First-principles data

compound	symmetry	case	functional	remark	result	observed
ScZnSn	Pnma	(010)-oriented surface, film 4.3 angstroms in thickness	hybrid DFT (HSE06)	-	electron work function 4.2 eV	-
SiGe	Pmm2	neutral Vac_{Si} center (site 4 of 5), Ge-rich limit, 64-atom supercell	DFT (r2SCAN)	doubtful: a label or description may not fit the structure that was computed	formation enthalpy 3.5 eV	-
Cs3As	P6_3cm	neutral Vac_{Cs} center (next to 4 As and 8 Cs), Cs-rich limit, 24-atom supercell	DFT (LDA)	doubtful: it includes the strain energy of another functional's geometry	formation enthalpy 1.0 eV	-
YScB4	P6/mmm	neutral C_{i} center, 24-atom cell, chemical potentials of the pure elements	rev-vdW-DF2	doubtful: it includes the strain energy of another functional's geometry	formation enthalpy 2.1 eV	-
NbGaF6	-	(001) thin film, around 13 Å in thickness, indices relative to the ordered structure's axes	WC	-	conduction band minimum below the vacuum level 4.4 eV	-
Pt4Pd3Al	Fmmm	-	hybrid DFT (HSE06)	-	electronic density of states near the Fermi level (within about 0.4 eV) 0.720 states/eV per atom	-
SrRu2IrGa4	R-3m	Mn substituting for Ir, 1 in 4	DFT (r2SCAN)	-	electronic density of states near the Fermi level (within about 0.4 eV) 0.482 states/eV per atom; spin polarisation near the Fermi level -4.55 %; largest local magnetic moment (spin contribution) 3.685 μ_B	-
Cr3MoFe16Rh4	P-43m	-	DFT (r2SCAN)	doubtful	crystallographic density Dx 8.283 g/cm3; average nearest-neighbor distance ⟨dNN⟩ 2.519 angstrom; a-axis length 6.784 angstrom; mean bond length at the Cr site for 16-fold coordination 2.842 angstrom; mean bond length at the Mo site for 16-fold coordination 2.847 angstrom	-
Nb2Ir2In	P4/mbm	-	optB88-vdW	-	electronic density of states near the Fermi level (within about 0.4 eV) 0.529 states/eV per atom	-
HfPdNi	I4mm	(110) surface, 9.3 Å film	DFT (LDA)	doubtful: it includes the strain energy of another functional's geometry	γ_surf 1.9 J m-2	-
MgMo2Si2	P4/mbm	(100)-oriented surface, film 6.6 angstroms in thickness	r²SCAN+SOC	-	γ_surf 2.6 J m-2	-
CoPd2NiGe8	C2	-	DFT (r2SCAN)	-	heat of formation -0.1 eV per atom	-
Ta7MoSi4	Immm	two solute atoms near each other	MS0	doubtful: it includes the strain energy of another functional's geometry	defect–defect interaction energy (negative if attractive) 0.123 eV	-
CoNi2Zn	R-3m	(10-10) surface, 5.8 Å film	SevenNet-l3i5 (machine-learned potential)	-	γ_surf 1.8 J m-2	-
CaZn2Sb2	Amm2	-	PET-OMat-S (machine-learned potential)	-	mean atomic volume 27 Å^3/atom	CaZn2Sb2 (P-3m1): volume 25.50 Å³/atom (diffraction)
HfRhSi	-	(100) thin film, thickness ≈ 13 Å, Ti substituted for the outermost Hf	DFT-PBEsol	-	electronic density of states near the Fermi level (within about 0.2 eV) 0.717 states/eV per atom	-
YPdBC	P4/nmm	-	r²SCAN+D3(BJ)	-	mean atomic volume 13 Å^3/atom	-
SrAuSi	P-3m1	Ba_{Sr} center, substitution level 1/18	hybrid DFT (HSE06)	doubtful: it includes the strain energy of another functional's geometry	energy of substitution 0.2 eV	-
PbMnBr4	P2/m	ultrathin sheet, 1L	r²SCAN+D3(BJ)	-	heat of formation -1.3 eV per atom	-
CuCo2Te4	I4_1/amd	neutral Te_{Cu} center, 28-atom cell, chemical potentials of the pure elements	DFT (r2SCAN)	-	formation enthalpy 2.7 eV	-
La2Pd4ZnAl3	C222	Ba_{La} center, substitution level 1/8	r²SCAN+SOC	-	electronic density of states near the Fermi level (within about 0.4 eV) 0.633 states/eV per atom	-
In3Se	R-3m	(10-10)-oriented surface, film 3.4 angstroms in thickness	DFT (r2SCAN)	doubtful	electron work function 4.3 eV	-
LuRe2	P63/mmc	(10-10) surface, 4.6 Å film	DFT (r2SCAN)	-	electronic density of states near the Fermi level (within about 0.2 eV) 0.874 states/eV per atom	-
MnFeAl2	Cmcm	(110) surface, 4.1 Å film	DFT (r2SCAN)	-	magnetic moment per atom 1.4 μB per atom	-
Ti2Mo2Ru	I4/mmm	(110)-oriented surface, film 8.7 angstroms in thickness	rMS-RPBEl	-	electron work function 4.3 eV	-
LaY5N6	C2/m	-	DFT-PBEsol	-	incompressibility 162 GPa	-
AuBiAs	P213	(001) surface, 9.8 Å film	DFT-PBEsol	-	γ_surf 0.5 J m-2	-
Ga3PAs2	C222_1	neutral P_{As} center (site 2 of 2), 24-atom cell, chemical potentials of the pure elements	DFT-PBEsol	-	formation enthalpy -0.1 eV	-
NiCo2Ge2	P-6m2	Au_{Ni} center, substitution level 1/6	r²SCAN+rVV10	not the ground state; doubtful: it includes the strain energy of another functional's geometry	energy of substitution 2.3 eV	-
Au3SnSb2	I4/mmm	-	r²SCAN+SOC	doubtful: it includes the strain energy of another functional's geometry	heat of formation -0.1 eV per atom	-
Nb4ZnAlC2	P-6m2	P_{C} center, substitution level 1/8	OFR2	-	electronic density of states near the Fermi level (within about 0.4 eV) 0.488 states/eV per atom	-
Sn3Ge3Si	Cm	-	DFT-PBEsol	-	electronic density of states near the Fermi level (within about 0.4 eV) 0.116 states/eV per atom	-